{"formula": "h-boron nitride", "sg": "#194", "xc": "HSE06", "calculated Eg^dir [eV]": 4.863, "experiment": "BN (hexagonal (layered), P63/mmc): smallest direct gap 6.42 eV (film, 300 K, photocurrent excitation spectroscopy)"}
{"formula": "Sb3N5", "sg": "#63", "xc": "AM05", "calculated Eg^dir [eV]": 0.163}
{"formula": "Li2SnTeO6", "sg": "#146", "xc": "LDA", "calculated Eg^dir [eV]": 2.142, "experiment": "Li2SnTeO6 (Pnn2): band gap 4.0 eV"}
{"formula": "LaBiAl2O6", "sg": "#121", "xc": "HSE06@PBE", "calculated Eg^dir [eV]": 4.068}
{"formula": "CsCuO2", "sg": "#63", "xc": "HSE03", "calculated Eg^dir [eV]": 2.900}
{"formula": "CdGa2GeN4", "sg": "I-4", "case": "-0.75% biaxial strain in the (001) plane", "xc": "WC", "calculated Eg^dir [eV]": 0.972}
{"formula": "ZrSnSSe3", "sg": "P3m1", "xc": "GW (G0W0@PBE)", "calculated Eg^dir [eV]": 1.654}
{"formula": "Na2O", "sg": "Pnma", "case": "+3% uniaxial strain along [100], other dimensions held", "xc": "LDA", "calculated Eg^dir [eV]": 1.583}
{"formula": "LiNO3", "sg": "R-3c", "xc": "mBJ", "calculated Eg^dir [eV]": 5.399}
{"formula": "InGa3Sb4", "sg": "#38", "xc": "r2SCAN+D3(BJ)", "remark": "doubtful: the gap is so narrow that the bands may be crossed or inverted", "calculated Eg^dir [eV]": 0.022, "experiment": "Ga0.75In0.25Sb (alloy, F-43m): band gap 0.5 eV (polycrystal, 300 K, electrical and optical)"}
{"formula": "MgO (magnesium oxide)", "case": "(001)-plane biaxial strain: +2.4%", "xc": "GW (G0W0@PBEsol)", "calculated Eg^dir [eV]": 6.494, "experiment": "unstrained MgO (rock salt, Fm-3m): band gap 7.83 eV"}
{"formula": "trigonal GST-147", "case": "(0001)-plane biaxial strain: -2.4%", "xc": "HSE06@PBE", "remark": "doubtful: the step to a band edge, which was taken from another method's bands, may not hold here", "calculated Eg^dir [eV]": 0.410}